Calculations on rhombohedral CoIr$_{3}$Sb$_{4}$Te$_{4}$ (R3) (+1.2% equibiaxial strain in (0001)) with HSE03 yield a calculated electronic band gap of 1.0 eV.
With AM05, we obtain for Cu3Au-type PtCu$_{3}$ (+2.4% equibiaxial strain in (001)) a calculated electronic band gap of 0.0 eV. As measured, unstrained PtCu3 (ordered L1_2, Pm-3m) has a band gap of 0 eV (metallic, no gap).
With HSE12s, we obtain for LiGaTe2 (P3m1) a calculated electronic band gap of 0.0 eV. In experiments on LiGaTe2 (chalcopyrite, I-42d), the band gap is 2.41 eV (single crystal, 298 K).
Calculations on triclinic PtTeClF (P$\bar{1}$) with r2SCAN+rVV10 yield a calculated electronic band gap of 1.7 eV.
Calculations on rhombohedral Cd$_{2}$In$_{3}$GaO$_{8}$ (R$\bar{3}$m) with HISS yield a calculated electronic band gap of 3.5 eV.
Calculations on orthorhombic CsInBr$_{3}$ (Imm2) (-3% equibiaxial strain in (001)) with HSE06 yield a calculated electronic band gap of 3.6 eV.
With WC, we obtain for rhombohedral YCuZn$_{4}$ (R3m) a calculated electronic band gap of 0.0 eV.
With HSE06, we obtain for trigonal LaYAl$_{2}$In$_{2}$ (P$\bar{3}$m1) a calculated electronic band gap of 0.0 eV.
With WC, we obtain for InGaAl2N4 (R-3m) a calculated electronic band gap of 2.0 eV.
Calculations on tetragonal ZrTi$_{2}$Ag (P4/mmm) with HISS yield a calculated electronic band gap of 0.0 eV.
Calculations on Na2MgSnSe4 (I-4) (at 1 GPa) with r²SCAN yield a calculated electronic band gap of 2.2 eV.
Calculations on tetragonal HfTa$_{2}$V$_{3}$C$_{6}$ (P4/mmm) with optPBE-vdW yield a calculated electronic band gap of 0.0 eV.
Calculations on merenskyite (PdTe$_{2}$) (+2% [11$\bar{2}$0] uniaxial strain, lateral dimensions fixed) with r²SCAN yield a calculated electronic band gap of 0.0 eV. Experiment gives unstrained PdTe2 (P-3m1) a band gap of 0 eV (a metal, no gap).
With HSEsol, we obtain for tetragonal La$_{5}$YAu$_{4}$Ag$_{2}$ (I4mm) a calculated electronic band gap of 0.0 eV.
With LDA, we obtain for cubic Li$_{3}$N (Pm$\bar{3}$m) a calculated electronic band gap of 0.9 eV. Experimentally, Li3N (hexagonal alpha-Li3N, P6/mmm) has a band gap of 2.18 eV (single crystal, optical measurement).
With DD-PBE0, we obtain for Na3LiSe2 (P-4m2) a calculated electronic band gap of 3.8 eV.